First-principles data

monoclinic In2Ga3N5 in C2, monoclinic by DFT (r2SCAN) -> average volume per atom 12.9 Å³/atom
orthorhombic La3GaP4 in Pnma, orthorhombic by r²SCAN+rVV10 -> average volume per atom 25.0 Å³/atom
triclinic B34O9S28 in P1, triclinic by r²SCAN+rVV10 -> average volume per atom 13.7 Å³/atom
ZrTa2O7 in Cm by r²SCAN+rVV10 -> average volume per atom 14.1 Å³/atom
orthorhombic TmScS3 in Pnma, orthorhombic by DFT (r2SCAN) -> average volume per atom 20.8 Å³/atom
hexagonal CaFeIn in P-62m, hexagonal by DFT (r2SCAN) -> average volume per atom 23.0 Å³/atom
Fe6AlSn in P-6m2 by DFT (r2SCAN) -> average volume per atom 13.2 Å³/atom
cubic Co2P in Fm-3m, cubic by DFT (r2SCAN) -> average volume per atom 11.1 Å³/atom [experimental value: Co2P (Pnma): volume 10.92 Å³/atom (diffraction)]